Calculated properties

Task: estimate the r²SCAN+rVV10 result for Cu3PS4 (copper thiophosphate) [I-42m] (spin polarisation off).
Answer: theoretical minimum vertical gap between the valence and conduction bands 1.38 eV

Q: What does r²SCAN+U give for CrNiO3 [P-1]?
A: The theoretical bandgap is 0.7 eV.

Task: estimate the r2SCAN result for Cs2O3Rh [Immm] (remark: the magnetic order is undecided).
Answer: total magnetic moment per atom 0.0 μB per atom

Q: What does r2SCAN give for BiF6KTl [P3]?
A: The ρ_calc is 6.92 g/cm^3, the formation energy with respect to competing phases is 24 meV/atom and the cohesive energy (E_coh) is 3.68 eV atom⁻¹.

Q: What does r²SCAN+U give for Au2CrO6Pt [Pc]?
A: The formation energy per atom is -0.9 eV atom⁻¹.

Task: estimate the r²SCAN+U result for Ga2GeO5 [Pnnm].
Answer: cell volume per atom 12 Å³/atom

Task: estimate the r2SCAN result for the (1-13) surface of KLiLa5MoTc4O18 [P1].
Answer: γ_surf 1.4 J m-2

Task: estimate the r²SCAN+rVV10 result for a (001)-oriented surface of KP (potassium monophosphide) [P212121].
Answer: γ_surf 0.3 J m-2

Q: What does r²SCAN+rVV10 give for Al2As4W [P63/mmc]?
A: The ρ_calc is 6.00 g/cm^3, the formation energy with respect to competing phases is 259 meV/atom, the cohesive energy (E_coh) is 4.15 eV atom⁻¹ and the electronic DOS g(E_F) is 0.03 per eV per atom.

Task: estimate the r2SCAN result for Y4O5 [P2].
Answer: cell volume per atom 17 Å³/atom

Task: estimate the r2SCAN result for GeHfRu2 [Fm-3m].
Answer: formation energy per atom -0.7 eV atom⁻¹

Task: estimate the r²SCAN+rVV10 result for the (111) surface of Mg6Sb3P [Ia-3].
Answer: VBM depth below vacuum 4.5 eV

Q: What does r²SCAN+rVV10 give for AlNiS4Sc [Pnma] (spin polarisation off)?
A: The theoretical minimum vertical gap between the valence and conduction bands is 0.35 eV.

Task: estimate the r2SCAN result for Cd2HgPt3 [P4/nmm].
Answer: cell volume per atom 17 Å³/atom

Q: What does r2SCAN give for CCoMg [P3m1] (remark: the magnetic order is undecided)?
A: The largest local moment is 1.91 μB, the J_s is 0.46 T, the abs(P(E_F)) is 37 % and the energetic preference for ferromagnetism over the lowest-lying alternative ordering is 0.0 meV per magnetic atom.

When MgSiO3 (Pbca) is measured, the volume is 10.39 Å³/atom (diffraction).
Task: estimate the r2SCAN result for MgSiO3 (magnesium metasilicate) [P63/mmc].
Answer: cell volume per atom 9 Å³/atom